Calculated properties

Within PBEsol, 4H-zinc sulfide (under biaxial strain of -0.75% in the (0001) plane) is found to have a lattice constant a of 3.758 Å, a lattice constant c of 12.46 Å, a density of 4.247 g/cm³, a mean distance to the nearest neighbour of 2.311 Å, a shortest distance from Zn to its first shell of neighbours of 2.311 Å and a longest distance from Zn to its first shell of neighbours of 2.321 Å. Measurements on unstrained ZnS (4H, P63mc) find a = 3.82, c = 12.48 Å. Measurements on unstrained ZnS (wurtzite 2H, P63mc) find a density of 4.09 g/cm³ (X-ray density).
Pd₃Ta (Pm3̄m) was studied in PET-OMat-S (machine-learned potential), where its shear modulus (Hill average) equals 39.02 GPa, its Young's modulus (Hill average) equals 109.9 GPa, its elastic constant C11 equals 231.0 GPa, its elastic constant C12 equals 181.8 GPa, its elastic constant C44 equals 53.17 GPa and its Poisson's ratio (Hill average) equals 0.408.
Within MACE-MPA-0 (machine-learned potential), Ni2MgSn (Fm-3m) is found to have a bulk modulus of 117 GPa.
Within PBE, ordered Ga₀.₅In₀.₅N (Pm) (remark: doubtful: it includes the strain energy of another functional's geometry) is found to have a formation energy of 0.23 eV/atom.
Within r2SCAN, Al₂In₅As₅Sb₂ (R3m) is found to have a volume of 28.7 Å³/atom.
Within PBEsol, δ2-molybdenum mononitride (uniaxially strained by -3% along [11̄00]) is found to have a density of states within about 0.2 eV of the Fermi level of 0.491 states/eV per atom and a mean Fermi velocity of 6.715 10⁵ m/s.
Within PBE+D3(BJ), 2H-aluminum nitride (uniaxially strained by +2.4% along [0001]) is found to have a volume of 10.6 Å³/atom. Experiment gives unstrained AlN (P63mc) a volume of 10.43 Å³/atom (diffraction).
Within r2SCAN, ordered AgMg₀.₅Hg₀.₅AsS₃ (P1) is found to have a longest distance from S to its first shell of neighbours of 2.887 Å.